First-principles data

1. Rb3BAs2 in C2/c: GGA-PBEsol static relative permittivity 9.3
2. Rb$_2$Cu$_2$HfS$_4$ in C222: r²SCAN atomic volume 24.2 Å³/atom
3. Sb$_4$O$_2$S$_2$TeSe in Cm: rev-vdW-DF2 (remark: doubtful: it includes the strain energy of another functional's geometry) formation energy per atom -0.66 eV atom⁻¹
4. Sc2SbTe in P4/mmm: GGA-PBEsol K$_0$ 72 GPa
5. Pb2SnS3 in Immm, +0.5% biaxial strain in the (010) plane: HSE calculated minimum direct band gap 0.408 eV, strain energy 0.602 meV atom⁻¹, average in-plane stress (tensile positive) 0.731 GPa
6. scheelite-type YAsO4 in I41/a: AK13 (remark: doubtful) hole effective mass (harmonic mean over directions) 2.489 m0
7. Ti$_2$GaGe$_3$ in Amm2, +1.6% biaxial strain in the (001) plane: GGA-PBEsol lowest Γ-point phonon frequency excluding acoustic modes (imaginary reported as negative) 99.64 cm⁻¹
8. Zn$_2$GaPN$_4$ in I$\bar{4}$, +3% biaxial strain in the (001) plane, other dimensions held: HSE calculated band gap E$_g$ 3.37 eV
9. AlScIn$_2$N$_4$ in Cm: GGA-PBEsol (remark: without LO-TO splitting) highest-frequency Γ mode without LO–TO splitting 623 cm⁻¹
10. cubic perovskite SrSiO$_3$: HSE atomic volume 9.7 Å³/atom [experiment: SrSiO3 (C2/c): volume 14.92 Å³/atom (293 K, diffraction)]
11. Co$_2$Si in P6$_3$/mmc: HSE lowest Γ-point phonon frequency excluding acoustic modes (imaginary reported as negative) 56.30 cm⁻¹
12. IrIn2 in C2/m, +4.5% biaxial strain in the (001) plane: HSE calculated band gap E$_g$ 0.00 eV
13. K$_2$ScTlI$_6$ in R3: r2SCAN+D3(BJ)-ATM calculated minimum direct band gap 2.640 eV
14. YZnNiSn2 in I-4m2: r2SCAN+rVV10 electronic density of states near the Fermi level (within about 0.2 eV) 0.232 states/eV per atom
15. PdPtAgZn in I4/mmm: SevenNet-0 (machine-learned potential) atomic volume 15.6 Å³/atom
16. Na$_2$LaBiSe$_2$S$_2$ in P2/m: SOGGA (remark: doubtful) conduction-band effective mass 0.37 m0
17. famatinite Cu3SbS4 in I-42m, +2% uniaxial strain along [100]: SevenNet-l3i5 (machine-learned potential) atomic volume 19.9 Å³/atom [experiment: unstrained Cu3SbS4 (I-42m): volume 19.49 Å³/atom (diffraction)]
18. CaNiCuSi$_2$ in I$\bar{4}$m2: HSE electronic density of states near the Fermi level (within about 0.2 eV) 0.366 states/eV per atom, G$_H$ 53.49 GPa, E$_{Hill}$ 137.1 GPa, elastic constant C$_{11}$ 184.2 GPa, elastic constant C$_{12}$ 40.37 GPa, elastic constant C$_{13}$ 80.70 GPa
19. HfNiGe$_2$ in P4/nmm: HSE (remark: without LO-TO splitting) highest-frequency Γ mode without LO–TO splitting 266 cm⁻¹
20. Cu$_3$Si in Pm$\bar{3}$m: OFR2 atomic volume 11.5 Å³/atom
21. BaMgPd$_2$Ag$_2$ in P$\bar{3}$m1: PET-OMAD-S (machine-learned potential) atomic volume 22.0 Å³/atom
22. Mo$_2$PtNi in Pmmm: vdW-DF formation energy per atom -0.13 eV atom⁻¹
23. MgIn2GeN4 in I-42m, -1.5% biaxial strain in the (100) plane, other dimensions held: RS-DDH calculated minimum direct band gap 2.243 eV
24. SnGe$_2$O$_6$ in P$\bar{3}$1m: r²SCAN theoretical density 6.569 g cm⁻³, mean distance to the closest neighbouring atom 1.905 Å, lattice parameter a 4.873 Å, lattice constant c 4.425 Å, mean distance between the tin site and the 6 closest atoms 2.090 Å